Calculated properties

At the PET-OMAD-S+D3(BJ) (machine-learned potential) level, ordered Al₀.₃In₀.₅Ga₀.₂As (No. 6) shows an average volume per atom of 24.7 Å3/atom.
At the PBE level, NaCdGa₂ (No. 225) shows an average volume per atom of 21.3 Å3/atom.
According to PET-OMat-S (machine-learned potential), SnSi₅Ge₆ (No. 8) has an average volume per atom of 23.1 Å3/atom.
According to PBE, Cs₂LiSbI₅Br (No. 6) has an average volume per atom of 45.8 Å3/atom.
As measured, SrF2 (Fm-3m) has a volume of 16.26 Å³/atom (diffraction). At the SevenNet-0 (machine-learned potential) level, cubic SrF2 (Fm-3m) shows an average volume per atom of 16.8 Å3/atom.
According to PBEsol, TiSi₂O₆ (No. 5) has an average volume per atom of 14.8 Å3/atom.
At the PBE level, Mg2CdO3 (Immm) shows an average volume per atom of 11.1 Å3/atom.
At the PET-OMat-S (machine-learned potential) level, ordered Sn₀.₅Ge₀.₅N (No. 46) shows an average volume per atom of 14.4 Å3/atom.
According to PET-OMat-S (machine-learned potential), ZnNi₃O₄ (No. 221) (remark: not the ground state) has an average volume per atom of 9.6 Å3/atom.
At the PW91 level, Ga₆AsN₅ (No. 157) shows an average volume per atom of 13.6 Å3/atom.
As measured, NiSi (Pnma) has a volume of 12.15 Å³/atom (diffraction). At the CHGNet 0.3.0 (machine-learned potential) level, MnP-type nickel monosilicide (No. 62) shows an average volume per atom of 12.2 Å3/atom.
At the PBEsol level, MgGeNP (No. 156) shows an average volume per atom of 16.7 Å3/atom.
According to Stillinger-Weber (force field), ordered CdSe₀.₇₅S₀.₂₅ (No. 215) has an average volume per atom of 27.0 Å3/atom.
At the PBEsol level, ordered In₀.₅Al₀.₅P (No. 8) shows an average volume per atom of 22.8 Å3/atom.
At the r2SCAN level, SnGe₂N₄ (No. 11) shows an average volume per atom of 13.7 Å3/atom.
According to PBE, wolframite-type scandium tantalate (No. 13) has an average volume per atom of 11.9 Å3/atom.
At the PBE level, anti-CdI2-type dititanium oxide (No. 164) shows an average volume per atom of 12.3 Å3/atom.
According to MACE-MPA-0 (machine-learned potential), ordered Sb₂Te₁.₅Se₁.₅ (No. 8) has an average volume per atom of 32.1 Å3/atom.
At the PBEsol level, TaNb2V3N6 (P-6) shows an average volume per atom of 10.3 Å3/atom.
When ScAlO3 (Pnma) is measured, the volume is 9.30 Å³/atom (diffraction). According to PBE, scandium aluminate (No. 155) has an average volume per atom of 10.3 Å3/atom.
At the PET-OMAD-S (machine-learned potential) level, ScTaB₂ (No. 31) shows an average volume per atom of 11.8 Å3/atom.
According to MACE-MPA-0 (machine-learned potential), ordered NaBr₀.₇₅Cl₀.₂₅ (No. 221) has an average volume per atom of 26.6 Å3/atom.
At the PET-OMat-S (machine-learned potential) level, Ta₅NbW₆ (No. 8) shows an average volume per atom of 17.1 Å3/atom.
According to PBEsol+U, ordered Cd₀.₅Zn₀.₅AlGaO₄ (No. 44) has an average volume per atom of 10.4 Å3/atom.
According to r2SCAN, Mo₃CrN₄ (No. 164) (remark: doubtful) has an average volume per atom of 9.5 Å3/atom.
At the MACE-MPA-0+D3(BJ) (machine-learned potential) level, ordered HfSn₀.₅Si₀.₂₅Ge₀.₂₅O₄ (No. 115) shows an average volume per atom of 12.3 Å3/atom.
In experiments on WP2 (C2/m), the volume is 14.60 Å³/atom (diffraction). At the PET-MAD-S 1.6 (machine-learned potential) level, WP2 (C2/m) shows an average volume per atom of 14.7 Å3/atom.
According to PET-OMAD-S (machine-learned potential), ordered Ta₀.₅Nb₀.₅N (No. 187) has an average volume per atom of 10.7 Å3/atom.
Measurements on YTaO4 (P2/c) find a volume of 12.21 Å³/atom (diffraction). According to MACE-MPA-0 (machine-learned potential), M'-YTaO4 (P2/c) has an average volume per atom of 12.7 Å3/atom.
According to r2SCAN+D3(BJ)-ATM, HfSn₃S₈ (No. 164) has an average volume per atom of 23.2 Å3/atom.
According to PBE, ScAu₃ (No. 194) has an average volume per atom of 18.5 Å3/atom.
At the PBEsol level, Pt₂BiP₃ (No. 4) shows an average volume per atom of 17.7 Å3/atom.